DFT results

Within PET-OMat-S (machine-learned potential), Fe4PtNi (P6/mmm) (-1% biaxial strain in the (0001) plane) is found to have a volume of 11.2 Å³/atom.
YNbO4 (I4_1/amd) was studied in DD-r2SCANH, where its computed band gap equals 6.74 eV. Experimentally, YNbO4 (C2/c) has a band gap of 4.1 eV (powder, absorption edge and luminescence excitation).
Within optB86b-vdW+SOC, L12 PtNi3 is found to have a density of states within about 0.2 eV of the Fermi level of 1.713 states/eV per atom, a largest spin moment on one atom of 0.621 μB and a largest orbital moment on one atom, in size of 0.096 μB.
Within DFT-r2SCAN, Ba2SiTeSe3 (P2_1/m) is found to have a volume of 32.4 Å³/atom.
Within DFT-r2SCAN, Ti6Co5Ir (Immm) (+2% uniaxial strain along [010], other dimensions held) is found to have a density of states within about 0.4 eV of the Fermi level of 0.643 states/eV per atom, a spin polarisation near the Fermi level of 64.62 %, a largest spin moment on one atom of 1.500 μB, an energy relative to the unstrained cell of 4.615 meV/atom and a uniaxial stress, positive in tension of 5.327 GPa.
UO2Br (Cmcm) (+2.4% uniaxial strain along [100]) was studied in HSE06+D3(BJ), where its net magnetic moment equals 0.25 μB/atom.
HfSiTe (P4/nmm) (on the lattice of HfSiSe) was studied in PET-MAD-S 1.6 (machine-learned potential), where its bulk modulus equals 140 GPa.
In5Ga2NSb6 (R3m) was studied in DFT-r2SCAN, where its density equals 5.666 g/cm³, its mean distance to the nearest neighbour equals 2.614 Å, its lattice constant a equals 4.415 Å, its lattice constant c equals 75.94 Å and its mean distance from the N site to its 4 nearest neighbours equals 2.422 Å.
Within HISS, CoIn2 (Fddd) (+1.5% uniaxial strain along [001], other dimensions held) is found to have a density of states within about 0.4 eV of the Fermi level of 0.379 states/eV per atom, an energy relative to the unstrained cell of 2.306 meV/atom and a uniaxial stress, positive in tension of 2.751 GPa.
Within DFT-r2SCAN, ordered In0.25Ga0.5Al0.25P (I-4) is found to have a hole mass (harmonic mean over directions) of 0.267 m_e, a shear modulus (Hill average) of 49.65 GPa, a Young's modulus (Hill average) of 124.4 GPa, an elastic constant C11 of 130.4 GPa and an elastic constant C12 of 60.70 GPa.
Within DFT (LDA), MgNiN (P4/mmm) is found to have a mean Fermi velocity of 3.374 10⁵ m/s.
Ba5As3 (P63/mcm) (+4.5% biaxial strain in the (0001) plane) was studied in DFT-PBEsol, where its volume equals 37.8 Å³/atom.